DFT results

* sulvanite-type TaCu3S4: DFT-HSE06 computed Eg 2.91 eV [observed: band gap = 2.83 eV (powder, optical spectroscopy)]
* rock-salt CsF: DFT-r2SCAN computed Eg 6.14 eV [observed: band gap = 9.8 eV (NaCl structure)]
* Li2GeAs2 (space group C2/c, no. 15): DFT-HSE06 computed Eg 0.44 eV
* YAuPb (space group F-43m): DFT-HSE06 computed Eg 0.00 eV
* TaKS3 (space group Cmc21, no. 36): DFT-HSE06 computed Eg 1.78 eV
* Au4K2S3 (space group I-42m, no. 121): DFT-HSE06 computed Eg 3.27 eV
* Eu2BS3Br (space group P21/m, no. 11): r2SCAN+rVV10 computed Eg 0.06 eV
* SnLi2Se3 (space group Cc, no. 9): DFT-HSE06 computed Eg 2.36 eV
* C6O2N4S2 (space group P-1, no. 2): r2SCAN+D4 computed Eg 2.18 eV
* alpha-GeTe (space group R3m): r2SCANh computed Eg 0.84 eV [observed: optical gap = 0.8 eV (crystalline, approximate absorption edge, probably Burstein-shifted above the true gap)]
* GaGeTe (space group R-3m): DD-RSH-CAM with spin-orbit coupling computed Eg 1.07 eV
* AgCeSb2 (space group P4/nmm, no. 129): DFT-PBE computed Eg 0.00 eV [observed: band gap = 0 eV (a metal, no gap)]